Calculated properties

formula	symmetry	system	functional	result	experiment
HfTi4N5	I4/m	-	r²SCAN	calculated band gap 0.00 eV	-
Tl3HgCdTa3O14	C2/c	-	GGA-PBEsol	density 9.73 g/cm³; energy above competing phases 5 meV/atom	-
Zn8P2SeS3Br2	P-4	-	HSE	volume 22.2 Å³/atom	-
Nb2MoAu2	I4/mmm	(001) face, slab: large	RPBE	adsorption energy of H by RPBE 0.02 eV; adsorption energy of Cl by RPBE -0.56 eV; adsorption energy of H less that of Cl by RPBE 0.58 eV	-
α-PbO2-type SnO2	Pbcn	-	r²SCAN	volume 11.9 Å³/atom	SnO2 (P42/mnm): volume 11.92 Å³/atom (diffraction)
ordered AlSb0.5As0.5	Pmn2_1	(110) face	r2SCAN+rVV10	surface energy 0.70 J/m2	-
Ga5Rh3GeO14	R3	-	r²SCAN	volume 10.8 Å³/atom	-
Y2Be2SiO7	C2/c	-	HSE	calculated band gap 5.76 eV	-
Sc2W5B7	Cmcm	-	r²SCAN	density 11.90 g/cm³; energy above competing phases 17 meV/atom; states at Fermi level 0.18 per eV per atom	-
Li2HgSiO4	Pc	hydrogen interstitial defect (H_{i})	the study of a defect in HSE06 (with r2SCAN's lattice and size correction)	formation energy of interstitial H⁺ at the valence-band top, from H2 gas, by HSE06 -1.85 eV	-
V3B4	Immm	(112) face	r²SCAN	work function 4.72 eV	-
NaLiLa6Co4Zn2B4	P4mm	-	r2SCAN+rVV10	shear modulus 31 GPa; Young's modulus 75 GPa	-